DFT results

1. Y2Pt3Cu (P63/mmc): SevenNet-l3i5 (machine-learned potential) (remark: without LO-TO splitting) highest phonon wavenumber at q = 0 (without LO–TO splitting) 224 1/cm
2. tetragonal AgIn2SnSr (I4mm): GGA-PBEsol (remark: without LO-TO splitting) highest phonon wavenumber at q = 0 (without LO–TO splitting) 177 1/cm
3. tetragonal La2Pd2Te (P4/mbm): MACE-MPA-0 (machine-learned potential) (remark: without LO-TO splitting) highest phonon wavenumber at q = 0 (without LO–TO splitting) 149 1/cm
4. Pd7InSb2 (I4/mmm): GGA-PBEsol (remark: without LO-TO splitting) highest phonon wavenumber at q = 0 (without LO–TO splitting) 213 1/cm
5. trigonal C4MoSi2Ta (P3m1): PET-OMat-S (machine-learned potential) (remark: without LO-TO splitting) highest phonon wavenumber at q = 0 (without LO–TO splitting) 787 1/cm
6. cubic RhSbY (F-43m): GGA-PBEsol (remark: without LO-TO splitting) highest phonon wavenumber at q = 0 (without LO–TO splitting) 179 1/cm
7. monoclinic C4Nb2Ti3 (C2/m): GGA-PBEsol (remark: without LO-TO splitting) highest phonon wavenumber at q = 0 (without LO–TO splitting) 707 1/cm
8. monoclinic Cr2V3W6 (C2/m): PET-OMat-S (machine-learned potential) (remark: without LO-TO splitting) highest phonon wavenumber at q = 0 (without LO–TO splitting) 306 1/cm
9. tetragonal AuBi2Sr (P4/nmm): GGA-PBEsol (remark: without LO-TO splitting) highest phonon wavenumber at q = 0 (without LO–TO splitting) 131 1/cm
10. rhombohedral CoNiSn4 (R-3m): PET-OMat-S (machine-learned potential) (remark: without LO-TO splitting) highest phonon wavenumber at q = 0 (without LO–TO splitting) 181 1/cm
11. BaSrSbI (R3m): SevenNet-0 (machine-learned potential) (remark: without LO-TO splitting) highest phonon wavenumber at q = 0 (without LO–TO splitting) 121 1/cm
12. trigonal BaO6PtTe (P312): SevenNet-l3i5 (machine-learned potential) (remark: without LO-TO splitting) highest phonon wavenumber at q = 0 (without LO–TO splitting) 639 1/cm
13. monoclinic Bi2Cl2MgMnS4 (C2/m): PET-OMat-S (machine-learned potential) (remark: not the ground state; without LO-TO splitting) highest phonon wavenumber at q = 0 (without LO–TO splitting) 310 1/cm
14. Pt4AuCu (P4/mmm): EAM (force field) (remark: without LO-TO splitting) highest phonon wavenumber at q = 0 (without LO–TO splitting) 217 1/cm
15. MnNi2Cu (I4/mmm): r²SCAN (remark: without LO-TO splitting) highest phonon wavenumber at q = 0 (without LO–TO splitting) 278 1/cm
16. Nb5Ge (Cmmm): GGA-PBEsol (remark: without LO-TO splitting) highest phonon wavenumber at q = 0 (without LO–TO splitting) 252 1/cm
17. K2TiF5 (Immm): GGA-PBEsol (remark: without LO-TO splitting) highest phonon wavenumber at q = 0 (without LO–TO splitting) 507 1/cm
18. orthorhombic Ir3Mg2Zn3 (Amm2): GGA-PBEsol (remark: without LO-TO splitting) highest phonon wavenumber at q = 0 (without LO–TO splitting) 355 1/cm
19. trigonal In6Pd2Rh (P-3m1): PET-MAD-S 1.6 (machine-learned potential) (remark: without LO-TO splitting) highest phonon wavenumber at q = 0 (without LO–TO splitting) 169 1/cm
20. tetragonal Au2In (I4/mcm): PET-OMat-S (machine-learned potential) (remark: without LO-TO splitting) highest phonon wavenumber at q = 0 (without LO–TO splitting) 153 1/cm
21. monoclinic AlGe2V8 (C2/m): r²SCAN (remark: without LO-TO splitting) highest phonon wavenumber at q = 0 (without LO–TO splitting) 394 1/cm
22. rhombohedral Ag3Co3Cu (R3m): PET-OMat-S (machine-learned potential) (remark: without LO-TO splitting) highest phonon wavenumber at q = 0 (without LO–TO splitting) 266 1/cm
23. monoclinic Co2Ni2Ru3 (Cm): MACE-MPA-0 (machine-learned potential) (remark: without LO-TO splitting) highest phonon wavenumber at q = 0 (without LO–TO splitting) 220 1/cm
24. orthorhombic Ba2In4IrPd (Amm2): PET-MAD-S 1.6 (machine-learned potential) (remark: without LO-TO splitting) highest phonon wavenumber at q = 0 (without LO–TO splitting) 150 1/cm
25. monoclinic Ag2F8Rh (C2/m): r²SCAN (remark: doubtful: it relaxed to a cell whose proportions differ from the given one's by over 8%; without LO-TO splitting) highest phonon wavenumber at q = 0 (without LO–TO splitting) 602 1/cm
26. Y2HfRh2 (P4/mbm): MACE-MPA-0 (machine-learned potential) (remark: without LO-TO splitting) highest phonon wavenumber at q = 0 (without LO–TO splitting) 167 1/cm
27. trigonal Se3Sn2 (P-3m1): rVV10 (remark: without LO-TO splitting) highest phonon wavenumber at q = 0 (without LO–TO splitting) 187 1/cm
28. tetragonal AlPd2SbZr2 (I-42d): GGA-PBEsol (remark: without LO-TO splitting) highest phonon wavenumber at q = 0 (without LO–TO splitting) 293 1/cm
29. tetragonal Al4CoNiRu2 (I4/mmm): GGA-PBEsol (remark: without LO-TO splitting) highest phonon wavenumber at q = 0 (without LO–TO splitting) 375 1/cm
30. rhombohedral KN3 (R-3m): GGA-PBEsol (remark: without LO-TO splitting) highest phonon wavenumber at q = 0 (without LO–TO splitting) 2153 1/cm [observed: KN3 (I4/mcm): highest zone-centre phonon 2030 cm⁻¹ (powder, IR spectroscopy)]
31. tetragonal Al4NbRu5 (P4/mmm): PET-OMAD-S (machine-learned potential) (remark: without LO-TO splitting) highest phonon wavenumber at q = 0 (without LO–TO splitting) 361 1/cm
32. tetragonal AsPd4 (P-42_1c): PET-OMat-S (machine-learned potential) (remark: without LO-TO splitting) highest phonon wavenumber at q = 0 (without LO–TO splitting) 228 1/cm